First-principles data

| compound | symmetry | system | theory | remark | result | experimental value |
|---|---|---|---|---|---|---|
| Cu₂GePr₂Sn | P6̄m2, No. 187 | - | PBEsol | - | density 7.753 g/cm^3; mean nearest-neighbour distance 2.717 Å; unit-cell edge length a 4.352 Å; c 7.837 Å; average of the 12 shortest interatomic distances from the Pr site 3.187 Å | - |
| CFeY₂Zn | P4/mmm, No. 123 | - | AM05 | - | formation enthalpy -0.35 eV atom⁻¹ | - |
| B₄Mn | Pnnm, No. 58 | - | PBEsol | - | mean atomic volume 7.1 Å^3/atom | B4Mn (C2/m): volume 7.33 Å³/atom (diffraction) |
| AsOF | Cc | - | PBEsol+D3(BJ) | - | mean atomic volume 14.6 Å^3/atom | - |
| BC₄CuN₄ | P4̄3m, No. 215 | - | r2SCAN | - | calculated Eg^dir 3.586 eV | - |
| Al₃PdSr₂ | P6̄m2, No. 187 | - | vdW-DF2 | - | formation enthalpy -0.59 eV atom⁻¹ | - |
| KLiO | P4/nmm, No. 129 | - | PET-OMat-S (machine-learned potential) | - | polycrystalline shear modulus in the Voigt-Reuss-Hill approximation 25.69 GPa; isotropic Young's modulus in the Voigt–Reuss–Hill (VRH) scheme 61.92 GPa; single-crystal elastic constant C11 73.40 GPa; single-crystal elastic constant C12 24.44 GPa; single-crystal elastic constant C13 18.37 GPa; single-crystal elastic constant C33 51.66 GPa | - |
| AsNa₂Rb | R3̄m, No. 166 | - | r2SCAN | - | conduction-band effective mass 0.11 mₑ | - |
| SnGe5 | P3m1 | at 1.5 GPa | GFN1-xTB (tight binding) | - | mean atomic volume 25.0 Å^3/atom | - |
| Ga₂SeTe | P6̄m2, No. 187 | - | LDA | without LO-TO splitting | ω_max(Γ) 299 cm⁻¹ | - |
| YGa2Si2 | P-3m1 | - | PET-OMat-S (machine-learned potential) | - | K0 61 GPa | - |
| AlC₂TaTi₂ | P3m1, No. 156 | - | rMS-RPBEl | - | calculated band gap 0.00 eV | - |
| Al₂PSb | R3m, No. 160 | at a pressure of 2 GPa | PET-OMAD-S (machine-learned potential) | - | mean atomic volume 23.7 Å^3/atom | - |
| hexagonal La₂O₃ | P3̄m1, No. 164 | - | r2SCAN | - | unit-cell edge length a 3.935 Å; c 6.126 Å; density 6.585 g/cm^3; mean nearest-neighbour distance 2.438 Å; shortest La–X distance (X any atom) 2.366 Å | a = 3.94, c = 6.13 Å (hexagonal), density 6.51 g/cm³ (hexagonal, X-ray) |
| Cr₂PSiY | I4mm, No. 107 | - | HSE06 | not the ground state | net spin moment 1.33 μB per atom | - |
| L12 MnPt₃ | - | biaxial ε∥ = -1%, (111) plane | SCAN | - | DOS within ~0.2 eV of EF 0.623 states/eV per atom; average band velocity magnitude at EF 5.128 10⁵ m/s; DOS spin polarization near EF 30.65 %; largest local magnetic moment (spin contribution) 3.987 Bohr magnetons; strain energy 4.426 meV atom⁻¹; mean in-plane stress σ∥ (positive = tensile) -4.886 GPa | unstrained MnPt3 (Cu3Au type, Pm-3m): ordered moment 3.6 μB (for Mn, 77 K, atomically ordered) |
| HgPbSe₂ | Pmc2₁, No. 26 | - | AM05 | without LO-TO splitting | ω_max(Γ) 185 cm⁻¹ | - |
| AgAl₅ | P2/m, No. 10 | - | PET-OMat-S (machine-learned potential) | - | polycrystalline shear modulus in the Voigt-Reuss-Hill approximation 20.09 GPa; isotropic Young's modulus in the Voigt–Reuss–Hill (VRH) scheme 55.68 GPa; ν_VRH 0.386; polycrystalline longitudinal sound velocity 5.175 km s⁻¹; speed of sound (shear waves, polycrystal) 2.234 km s⁻¹; θD from elastic constants 294.0 K | - |
| CoO₂Pt delafossite | - | - | PBEsol | - | K0 268 GPa | - |
| Gd₃Na₂RbS₆ | C2/m, No. 12 | - | PBEsol | - | largest local magnetic moment (spin contribution) 6.921 Bohr magnetons | - |
| PPdZn | F4̄3m, No. 216 | - | HSE12s | - | mean atomic volume 15.8 Å^3/atom | - |
| Hf₂RuTi₂ | R3̄m, No. 166 | - | WC | - | calculated band gap 0.00 eV | - |
| theta-Al₂O₃ | C2/m, No. 12 | uniaxial strain ε = -0.5% along [010] | PBEsol | without LO-TO splitting | ω_max(Γ) 818 cm⁻¹ | unstrained Al2O3 (corundum, R-3c): highest zone-centre phonon 751 cm⁻¹ (ceramic, Raman backscattering) |
| Al₂GaN₃ | P3m1, No. 156 | - | r2SCAN | without LO-TO splitting | ω_max(Γ) 798 cm⁻¹ | - |